Calculated properties

We ran PET-OMAD-S (machine-learned potential) on TiMoCu6 (space group No. 25) and found that its atomic volume is 12.4 A^3/atom.
We ran rVV10 on Bi5SbSe2Te7 (space group No. 156) and found that its atomic volume is 34.3 A^3/atom.
When Pt3Bi2Se2 (space group No. 199) (uniaxially strained by +2% along [110]) is calculated with GGA-PBE, the atomic volume is 23.4 A^3/atom.
We ran GGA-PBE on MgZnO2 (space group No. 160) (under 6 GPa pressure) and found that its atomic volume is 11.7 A^3/atom.
When PtCu3Sn4 (space group P2/m) (+1% biaxial strain in the (010) plane) is calculated with PET-OMat-S (machine-learned potential), the atomic volume is 20.0 A^3/atom.
When Ta6Cr3Mn3C2 (space group No. 44) is calculated with GGA-PBE, the atomic volume is 13.4 A^3/atom.
We ran PET-MAD-S 1.6 (machine-learned potential) on GaAlBN3 (space group P3m1) and found that its atomic volume is 9.2 A^3/atom.
When Gd2AuGa7 (space group No. 99) is calculated with PBE+U, the atomic volume is 20.1 A^3/atom.
We ran CHGNet 0.3.0 (machine-learned potential) on Cs2NaInF6 (space group Fm-3m) and found that its atomic volume is 18.6 A^3/atom. Experiment gives it a volume of 17.65 Å³/atom (diffraction).
When TiWAl (space group P-6m2) is calculated with PET-OMat-S (machine-learned potential), the atomic volume is 16.1 A^3/atom.
We ran MACE-MPA-0 (machine-learned potential) on Al4PAs3 (space group Amm2) (-0.8% biaxial strain in the (001) plane) and found that its atomic volume is 22.5 A^3/atom.
When LuGa2AlO6 (space group No. 8) is calculated with r²SCAN, the atomic volume is 11.4 A^3/atom.
We ran PBE+U on HfSiO4 (space group No. 216) and found that its atomic volume is 23.5 A^3/atom. In experiments on HfSiO4 (I41/amd), the volume is 10.73 Å³/atom (diffraction).
We ran LDA on Zr2WHfSi4 (space group No. 6) and found that its atomic volume is 15.9 A^3/atom.
We ran GGA-PBE on Zr2PbSiO8 (space group No. 82) and found that its atomic volume is 11.3 A^3/atom.
When Ta6GeSi (space group No. 200) ((001)-plane biaxial strain: +1%) is calculated with MACE-MPA-0 (machine-learned potential), the atomic volume is 16.6 A^3/atom.